DFT results

Crystal  Space group  System  Functional  Remark  Result  lab value
In3Al2P2As3  R3m  -  MACE-MPA-0 (machine-learned potential)  without LO-TO splitting  highest optical phonon frequency at Γ 404 cm^-1  -
Bi2RuFeO6  R3  -2% biaxial strain in the (11-20) plane  GGA-PBEsol  -  unit-cell edge length c 13.02 Å; theoretical density 9.362 g/cc; average nearest-neighbor distance 2.057 Å; d_min(Bi–first shell) 2.329 Å; largest Bi–ligand distance in the first coordination shell 2.479 Å; lattice strain perpendicular to the (11-20) planes 2.327 %  -
tetragonal Ga2AlAs3  I-4m2, tetragonal  uniaxially strained by +2% along [110]  GGA-PBE  -  ΔE vs. the undeformed cell 2.159 meV atom⁻¹; axial stress under uniaxial loading (tensile positive) 1.528 GPa  -
W2Se3Te  P21/m  -  PBE+D3(BJ)  -  theoretical density 9.615 g/cc; average nearest-neighbor distance 2.568 Å; length of lattice vector a 5.766 Å; cell length b 3.335 Å; unit-cell edge length c 13.15 Å; β angle of the conventional unit cell 90.76 °  -
WC-type VN  P-6m2  -  LDA  doubtful  electronic density of states near the Fermi level (within about 0.2 eV) 0.158 states/eV per atom  -
tetragonal BaTiO3  -  uniaxially strained by -0.8% along [001]  SevenNet-l3i5 (machine-learned potential)  -  ΔE vs. the undeformed cell 0.175 meV atom⁻¹; axial stress under uniaxial loading (tensile positive) -0.529 GPa  -
WS2  P63/mmc  +1% uniaxial strain along [11-20]  PBE+D3(BJ)  without LO-TO splitting  highest optical phonon frequency at Γ 436 cm^-1  unstrained WS2 (P63/mmc): highest zone-centre phonon = 438.3 cm⁻¹ (powder, 300 K, infrared reflectance)
monoclinic ZnSnO3  C2/m, monoclinic  -  LAK  -  CBM effective mass 0.23 m_e  -
hexagonal ScHf5  P-62m, hexagonal  -  LDA (VWN)  -  electronic density of states near the Fermi level (within about 0.2 eV) 0.700 states/eV per atom  -
LuYAl2O6  P-3m1  -  GGA-PBEsol  -  theoretical density 6.045 g/cc; average nearest-neighbor distance 1.925 Å; length of lattice vector a 3.397 Å; unit-cell edge length c 11.37 Å; ⟨dNN⟩ (Lu site, 6-fold coordination) 2.197 Å  -
SnPtSe4  -  sheet, uniaxially strained in-plane by +2.4%, normal to a shortest lattice vector, remaining dimensions unchanged  GGA-PBE  -  CBM depth below vacuum 4.6 eV  -
La2PdCuSi4  Amm2  -  GGA-PBEsol  -  theoretical density 6.183 g/cc; average nearest-neighbor distance 2.596 Å; length of lattice vector a 6.498 Å; cell length b 4.008 Å; unit-cell edge length c 11.55 Å; ⟨dNN⟩ (Cu site, 6-fold coordination) 2.446 Å  -
monoclinic Sc2In3AlN6  P2/m, monoclinic  -  SevenNet-l3i5 (machine-learned potential)  -  atomic volume 12 A^3/atom  -
In4GaP4As  Imm2  -  GFN1-xTB (tight binding)  -  lowest ω_opt(Γ) (< 0 if imaginary) 30.50 cm^-1  -
NbOTe  Pmn21  -  GGA-PBE  -  electronic density of states near the Fermi level (within about 0.2 eV) 0.629 states/eV per atom  -
high quartz (SiO2)  -  +1.5% (0001) biaxial strain, out-of-plane dimension fixed  PET-OMat-S (machine-learned potential)  without LO-TO splitting  highest optical phonon frequency at Γ 1131 cm^-1  unstrained SiO2 (P42/mnm): highest zone-centre phonon = 966.2 cm⁻¹ (Raman)
hexagonal Mo3InTe3  P63/m, hexagonal  -  PET-OMat-S (machine-learned potential)  -  atomic volume 27 A^3/atom  -
tetragonal ordered CdTe0.5Se0.5  P-4m2, tetragonal  ε_biax = -4.5% in the (001) plane  bond-order (force field)  -  atomic volume 29 A^3/atom  -
cubic ordered Sn0.125Si0.875  P-43m, cubic  -  PET-MAD-S 1.6 (machine-learned potential)  -  compression modulus 79 GPa  -
SrRuO3  I4/mcm  -  LDA  -  electronic density of states near the Fermi level (within about 0.2 eV) 0.754 states/eV per atom; spin polarization around the Fermi energy -10.93 %; largest on-site spin moment 0.778 μ_B  SrRuO3 (Pnma): ordered moment = 1.4 μB (for Ru, at a low temperature, by neutron diffraction, on a powder)
monoclinic ZrS3  P21/m, monoclinic  ε_biax = +2% in the (001) plane  rVV10  -  ΔE vs. the undeformed cell 6.970 meV atom⁻¹; average of the two in-plane principal stresses (tension taken as positive) 2.530 GPa  -
GaAlO3  Cm  -  GGA-PBE  -  length of lattice vector a 12.19 Å; cell length b 3.011 Å; unit-cell edge length c 5.793 Å; theoretical density 4.658 g/cc; average nearest-neighbor distance 1.843 Å; β angle of the conventional unit cell 103.9 °  -
tetragonal Ba2TiTaO6  P4/mmm, tetragonal  ε_biax = -1% in the (001) plane  GGA-PBE  -  electronic density of states near the Fermi level (within about 0.2 eV) 0.230 states/eV per atom; ΔE vs. the undeformed cell 3.110 meV atom⁻¹; average of the two in-plane principal stresses (tension taken as positive) -3.711 GPa  -
orthorhombic Au2O3  Fdd2, orthorhombic  -  HSE06@PBE  -  calculated Eg^dir 2.778 eV  -